{"formula": "RbAsF6", "sg": "R-3", "case": "-0.8% uniaxial strain along [0001]", "xc": "HSE06@PBE", "theoretical smallest direct gap [eV]": 7.666}
{"formula": "ZrSSe", "case": "two-dimensional structure, on the lattice of SnSSe", "xc": "MS2", "electron effective mass m* [m_0]": 0.47}
{"formula": "SnSi6C3", "sg": "Cm, No. 8", "xc": "PBEsol", "lattice constant a [Å]": 12.66, "cell parameter along the b axis [Å]": 2.856, "c-axis lattice parameter [Å]": 9.060, "ρ [g/cm3]": 3.927, "avg. NN distance r_NN [Å]": 1.930, "β (conventional cell) [degrees]": 123.4}
{"formula": "ordered HgS0.5Se0.25Te0.25", "sg": "P3m1, No. 156", "xc": "PET-OMat-S (machine-learned potential)", "lowest zone-centre optic mode frequency (negative when imaginary) [cm⁻¹]": 17.65}
{"formula": "Ga5InN6", "sg": "P3m1, No. 156", "xc": "r2SCAN", "direction-averaged hole mass m_h (harmonic mean) [m_0]": 0.540}
{"formula": "LiBaH3 (barium lithium hydride)", "sg": "Pm-3m, No. 221", "xc": "r2SCAN", "Poisson's ratio (Hill)": 0.114, "longitudinal acoustic velocity (polycrystalline average) [km/s]": 4.968, "polycrystalline shear wave velocity [km/s]": 3.280, "θ_D^el [K]": 454.9}
{"formula": "Li3Fe3NbO8", "sg": "R-3m", "case": "-0.75% uniaxial strain along [0001]", "xc": "PET-OMat-S (machine-learned potential)", "cell volume per atom [A^3/atom]": 10.6}
{"formula": "PbSi7C8", "sg": "P3m1, No. 156", "xc": "r2SCAN", "ρ [g/cm3]": 4.632, "avg. NN distance r_NN [Å]": 1.898, "lattice constant a [Å]": 3.150, "c-axis lattice parameter [Å]": 20.85, "average of the 4 shortest interatomic distances from the Pb site [Å]": 2.163}
{"formula": "Li2TiO3 (lithium metatitanate)", "sg": "Immm, No. 71", "xc": "SevenNet-l3i5 (machine-learned potential)", "cell volume per atom [A^3/atom]": 8.9, "lab value": "Li2TiO3 (C2/c): volume = 8.86 Å³/atom (diffraction)"}
{"formula": "Ca2NF (calcium nitride fluoride)", "sg": "P-3m1, No. 164", "xc": "LDA", "remark": "without LO-TO splitting", "top zone-centre optical mode [cm⁻¹]": 546}
{"formula": "HfSnSi4Ge6", "sg": "C222, No. 21", "xc": "SevenNet-l3i5 (machine-learned potential)", "remark": "without LO-TO splitting", "top zone-centre optical mode [cm⁻¹]": 368}
{"formula": "ordered Ba0.5Sr0.5CaSn", "sg": "Pmn2_1, No. 31", "xc": "PET-OMAD-S (machine-learned potential)", "G_H [GPa]": 17.66, "E_Hill [GPa]": 43.81, "Poisson's ratio (Hill)": 0.240, "longitudinal acoustic velocity (polycrystalline average) [km/s]": 3.475, "polycrystalline shear wave velocity [km/s]": 2.032, "θ_D^el [K]": 204.9}
{"formula": "Ga4GeTe8", "sg": "C2/m", "xc": "r2SCAN", "remark": "doubtful: it includes the strain energy of another functional's geometry", "ΔH_f [eV atom⁻¹]": -0.16}
{"formula": "YSc2InN4", "sg": "P2/m, No. 10", "case": "+2.25% biaxial strain in the (001) plane, other dimensions held", "xc": "PBEsol", "E(ε) − E(0) [meV/atom]": 16.52, "mean in-plane stress σ_∥ (positive = tensile) [GPa]": 9.682}
{"formula": "ordered ZnSe0.5Te0.5", "sg": "P3m1, No. 156", "xc": "PET-OMat-S+D3(BJ) (machine-learned potential)", "G_H [GPa]": 21.04, "E_Hill [GPa]": 55.90, "elastic stiffness c11 [GPa]": 85.21, "elastic stiffness c12 [GPa]": 44.42, "elastic stiffness c13 [GPa]": 30.31, "elastic stiffness c33 [GPa]": 107.8}
{"formula": "LaTaO4", "sg": "Cmc21", "case": "+0.5% biaxial strain in the (001) plane", "xc": "PBE", "electron effective mass m* [m_0]": 1.16}
{"formula": "ordered CdS0.5Se0.5", "sg": "P4/mmm, No. 123", "xc": "PW91", "cell volume per atom [A^3/atom]": 22.4}
{"formula": "ScCd2InO5", "sg": "P63/mmc", "xc": "r2SCAN", "ΔH_f [eV atom⁻¹]": -2.03}
{"formula": "In3NSb2", "sg": "Immm, No. 71", "xc": "PBE+D3(BJ)", "cell volume per atom [A^3/atom]": 22.5}
{"formula": "MnNi4B2Si", "sg": "I4/mcm", "xc": "PBE", "ΔH_f [eV atom⁻¹]": -0.29}
{"formula": "HfZrSnSiO8", "sg": "Pmmm", "case": "+6.75% shear strain between [010] and [100]", "xc": "HSE06@PBE", "theoretical E_g [eV]": 3.62}
{"formula": "ordered GaAs0.5Sb0.5", "sg": "R3m, No. 160", "case": "on the lattice of In2AsSb", "xc": "LDA", "avg. NN distance r_NN [Å]": 2.637, "average of the 4 shortest interatomic distances from the Ga site [Å]": 2.696}
{"formula": "Sr6ZnV2O12", "sg": "C2/m, No. 12", "xc": "r2SCAN", "net magnetization [μ_B/atom]": 0.00}
{"formula": "ordered Sn0.25Si0.25Ge0.5", "sg": "R3m, No. 160", "case": "+1% biaxial strain in the (10-10) plane", "xc": "PBEsol", "cell volume per atom [A^3/atom]": 25.1}